Computed values

SnSb2Te4, sheet by revPBE+D3 → calculated smallest direct gap 0.884 eV
tetragonal SnSiSe₄ (I4̄) by RPBE → calculated smallest direct gap 1.819 eV
AuCuO₄F₂, ultrathin sheet by hybrid DFT (HSE06) → calculated smallest direct gap 2.137 eV
AlBN2 (P3m1) by DFT (PBE) → calculated smallest direct gap 4.759 eV
InGaAl2O6 (Cm) by PBEsol+D3(BJ) → calculated smallest direct gap 2.166 eV
GeSnI₄, ultrathin sheet by HSE06+D3(BJ) → calculated smallest direct gap 3.032 eV
W2Se3Te (P3m1), at 4 GPa by mBJ → calculated smallest direct gap 1.278 eV
cubic thallium(I) iodide (Pm3̄m), cell parameters taken from CsI by HSE06@PBE → calculated smallest direct gap 2.881 eV; vs experiment: unstrained TlI (Cmcm): band gap = 2.79 eV
cubic Si₇Ge (P4̄3m) by B3LYP → calculated smallest direct gap 1.587 eV
Ta2NbVO10 (Pm) by hybrid DFT (HSE06) → calculated smallest direct gap 3.121 eV
orthorhombic Sb2Se3 (Pnma), -2.25% biaxial strain in the (100) plane by r²SCAN+D3(BJ) → calculated smallest direct gap 1.045 eV; vs experiment: unstrained Sb2Se3 (Pnma): smallest direct gap = 1.22 eV
trigonal CdZnSeTe (P3m1) by B3PW91 → calculated smallest direct gap 0.960 eV
titania-II, -1.5% strain applied along the [001] axis by DFT (r2SCAN) → calculated smallest direct gap 3.137 eV; vs experiment: unstrained TiO2 (anatase, I41/amd): smallest direct gap = 3.5 eV
orthorhombic MgCd₃S₂Se₂ (Amm2), (010) in-plane biaxial strain of +2.4% by DFT (PBEsol) → calculated smallest direct gap 0.876 eV
rhombohedral K₃Li₃PAs (R3m), (0001) in-plane biaxial strain of +0.8% by HSE06@PBE → calculated smallest direct gap 1.900 eV
WMoO6 (Amm2), +1% biaxial strain in the (001) plane by HSE06@PBE → calculated smallest direct gap 2.942 eV
orthorhombic Rb₂Ag₂Ti₂PN₃ (Fmm2) by DFT (PBEsol) → calculated smallest direct gap 0.552 eV
tetragonal ScPb₂SbO₆ (P4/mmm), P = 8 GPa by r²SCANh → calculated smallest direct gap 3.381 eV
gallium(II) selenide, ultrathin sheet by PBE0@PBE → calculated smallest direct gap 3.593 eV
monoclinic Ge₅Si₁₁ (Pm) by r²SCAN0 → calculated smallest direct gap 1.738 eV
Ge2In2O5 (P-3m1) by PBE0 → calculated smallest direct gap 1.891 eV
Sc₂PCl₂I, ultrathin sheet by DFT (PBEsol) → calculated smallest direct gap 0.990 eV
orthorhombic Tl₂PbSnICl₅ (Pmmm), cell parameters taken from Cs₂PbSnICl₅ by DFT (PBE) → calculated smallest direct gap 1.210 eV
rhombohedral InAlSb₂ (R3m), P = 1 GPa by HSE06@PBE → calculated smallest direct gap 0.934 eV
2H-SiC (P63mc), +0.5% biaxial strain in the (0001) plane by GW (G₀W₀@LDA) → calculated smallest direct gap 4.890 eV; vs experiment: unstrained SiC (cubic, F-43m): smallest direct gap = 6.0 eV (300 K)
hexagonal gallium(III) phosphide (P6₃mc), cell parameters taken from GaAs by DFT (LDA) → calculated smallest direct gap 0.826 eV; vs experiment: GaP (wurtzite, P63mc): band gap = 2.13 eV (nanostructure, 4 K)
CdI2-type hafnium disulphide by PBE0@PBE → calculated smallest direct gap 3.475 eV
InGaP2 (P3m1), +3% uniaxial strain along [11-20] by PBE+D3(BJ) → calculated smallest direct gap 0.502 eV; vs experiment: unstrained Ga0.5In0.5P (alloy, F-43m): band gap = 1.9 eV (298 K, direct, random alloy (disordered Ga/In))
wurtzite gallium(III) nitride by GW (G₀W₀@LDA) → calculated smallest direct gap 2.934 eV; vs experiment: band gap = 3.44 eV (hexagonal, 298 K)
Ca2CdSnF8 (P4mm), on the lattice of Ca2PbSnF8 by HSE06@PBE → calculated smallest direct gap 4.688 eV
orthorhombic lead metastannate (Amm2), (010) in-plane biaxial strain of +0.75% by hybrid DFT (HSE06) → calculated smallest direct gap 3.325 eV; vs experiment: unstrained PbSnO3 (Fd-3m): band gap = 2.8 eV (powder, UV-vis diffuse reflectance)
delafossite silver indium oxide by DFT (LDA) (remark: doubtful: the gap is so narrow that the bands may be crossed or inverted) → calculated smallest direct gap 0.818 eV; vs experiment: smallest direct gap = 3.0 eV (3-layer polytype, powder, diffuse reflectance)